Calculated properties

With DFT-PBEsol, we obtain for 2H-ZnS (wurtzite input cell) an atomic volume of 19.1 Å^3/atom. Experiment gives it a volume of 19.81 Å³/atom (diffraction). Calculations on ordered Cd0.75Zn0.25O (space group #12) with DFT-PBE yield a formation energy of -1.04 eV/atom. Calculations on Zr2NbCN2 (space group Cm) (Cm order with 67% unlike pairs) with DFT-PBEsol yield an energy difference ΔE with respect to the Pm ordered configuration of 0.894 meV/atom. Calculations on ReO3-type MoO3 (space group #221) (same cell size and shape as ReO3) with PET-OMAD-S (machine-learned potential) yield a polycrystalline shear modulus in the Voigt-Reuss-Hill approximation of 120.5 GPa, a VRH Young's modulus of 311.7 GPa, a C11 of 642.1 GPa, a C12 of 57.39 GPa, a C44 of 60.00 GPa and a polycrystalline Poisson's ratio ν (Hill average) of 0.294. With PBE+U, we obtain for AgCoO2 (space group #166) an atomic volume of 11.2 Å^3/atom. With DFT-HSE06, we obtain for ScInO3 (space group #155) a computed direct band gap of 4.773 eV. Calculations on Li7TaO6 (space group #146) with HSE06@PBE yield a computed direct band gap of 6.763 eV. Calculations on ordered Ga0.5Al0.5N (space group #156) with B3LYP yield a computed direct band gap of 4.514 eV. With DFT-PBEsol, we obtain for NaMnH4 (space group #65) a formation energy of 0.08 eV/atom. Calculations on AgSbPCl (space group #38) (pressurized to 3 GPa) with PBE+D3(BJ) yield a longest Sb–X distance (X = first-shell neighbor) of 3.045 Å and a relative volume change of -4.627 %. With MACE-MPA-0 (machine-learned potential), we obtain for Li16Ta2N8O (space group R-3) (-1.5% biaxial strain in the (0001) plane) an energy difference ΔE with respect to the unstrained lattice of 2.273 meV/atom and a mean in-plane stress σ_∥ (positive = tensile) of -2.484 GPa. Calculations on ordered Hf0.5Zr0.5Ge (space group #123) with DFT-PBE yield a product of resistivity and electron mean free path, averaged over directions of 37.35 10⁻¹⁶ Ω m², a basal-plane ρλ of 37.90 10⁻¹⁶ Ω m², a c-axis resistivity–mean free path product of 36.29 10⁻¹⁶ Ω m², a polycrystalline Poisson's ratio ν (Hill average) of 0.314, a polycrystalline longitudinal elastic wave velocity v_l of 4.576 km s⁻¹ and a transverse acoustic velocity v_T in polycrystalline form of 2.381 km s⁻¹.